{"formula": "orthorhombic CsPrCoS3(1 1 0) surface", "sg": "Cmcm", "xc": "r2SCAN+rVV10", "surface energy γ [J/m^2]": 0.6}
{"formula": "MoSi2-type OsAl2", "xc": "r2SCAN", "shear elastic modulus [GPa]": 157, "elastic modulus (E) [GPa]": 376}
{"formula": "Sc4O3N", "sg": "R-3m", "xc": "r2SCAN", "logarithmic average phonon frequency ω_log in r2SCAN [meV]": 27.8, "λL (clean limit, r2SCAN) [nm]": 46, "r2SCAN superconducting coherence length in the clean limit [nm]": 63, "superconducting gap variation over the Fermi surface (r2SCAN) [%]": 69, "λ⟨ω²⟩ (r2SCAN) [meV²]": 813, "defect-free depairing current density jdp [MA/cm²]": 74}
{"formula": "MnCuSi2P4", "sg": "I-4", "xc": "r2SCAN", "K0 [GPa]": 90}
{"formula": "monoclinic Al2Ge2O7", "sg": "P2/m", "xc": "r2SCAN", "E_f [eV atom⁻¹]": -2.5}
{"formula": "rhombohedral NaInS2", "sg": "R-3m", "experimental value": "volume = 20.76 Å³/atom (diffraction)", "xc": "HSE06", "atomic volume [A^3/atom]": 21}
{"formula": "monoclinic Zn2Ni3O8(1 0 0) surface", "sg": "C2/m", "case": "no spin", "xc": "r2SCAN+U", "surface energy γ [J/m^2]": 0.7}
{"formula": "Ti2SiC MAX phase", "xc": "r2SCAN", "net magnetic moment μ [Bohr magnetons per atom]": 0.0}